DFT results

Calculations on ordered Sr$_{0.25}$Ca$_{0.75}$NiS$_{2}$O$_{8}$ [C2, no. 5] with HSEsol yield a mean atomic volume of 12 Å^3/atom. With r2SCAN meta-GGA, we obtain for Ti$_{27}$BN$_{27}$ [R3m, no. 160] (nonmagnetic calculation) a mean atomic volume of 10 Å^3/atom. Calculations on Ca$_{3}$CrZr$_{4}$(AsO$_{4}$)$_{8}$ [I$\bar{4}$2m, no. 121] with B3LYP yield a mean atomic volume of 12 Å^3/atom. Calculations on La$_{2}$Ni$_{3}$Zn [Fmmm, no. 69] with revTPSS yield a mean atomic volume of 19 Å^3/atom. Calculations on MnVO$_{4}$ [Imma, no. 74] with r2SCAN+U yield a mean atomic volume of 11 Å^3/atom. Calculations on double perovskite LiSm$_{2}$IrO$_{6}$ with r2SCAN meta-GGA yield a mean atomic volume of 12 Å^3/atom. As measured, it has a volume of 11.79 Å³/atom (diffraction). With r2SCAN meta-GGA, we obtain for CdIn4P4S [R3m] a mean atomic volume of 26 Å^3/atom. Calculations on Be$_{15}$SnGe$_{16}$P$_{32}$ [P$\bar{4}$, no. 81] with HSE06 hybrid DFT yield a mean atomic volume of 18 Å^3/atom. Calculations on Cu$_{5}$(NH$_{3}$)$_{4}$(CN)$_{6}$ [P2$_{1}$/c, no. 14] with r2SCAN+rVV10 yield a mean atomic volume of 10 Å^3/atom. In experiments on it, the volume is 11.46 Å³/atom (295 K, diffraction). Calculations on Al$_{48}$SnGe$_{11}$O$_{96}$ [C2/m, no. 12] with r2SCAN meta-GGA yield a mean atomic volume of 10 Å^3/atom. Calculations on palladium dioxide [P$\bar{3}$m1, no. 164] with r2SCAN meta-GGA yield a mean atomic volume of 12 Å^3/atom. Calculations on Zr$_{3}$TlC$_{2}$ [P6$_{3}$/mmc, no. 194] with r2SCAN meta-GGA yield a mean atomic volume of 17 Å^3/atom. With r2SCAN meta-GGA, we obtain for Sc4Ag3In [R-3m] a mean atomic volume of 21 Å^3/atom. Calculations on tetragonal barium peroxide with r2SCAN meta-GGA yield a mean atomic volume of 17 Å^3/atom. When it is measured, the volume is 16.33 Å³/atom (diffraction). Calculations on Sr$_{8}$Al$_{11}$NbO$_{24}$Se$_{2}$ [P$\bar{4}$, no. 81] with r2SCAN meta-GGA yield a mean atomic volume of 18 Å^3/atom. With r2SCAN+rVV10, we obtain for lithium trisilicate [Pbcm, no. 57] a mean atomic volume of 12 Å^3/atom. In the lab, Li2Si3O7 (Pbcm) shows a volume of 11.95 Å³/atom (298 K, diffraction).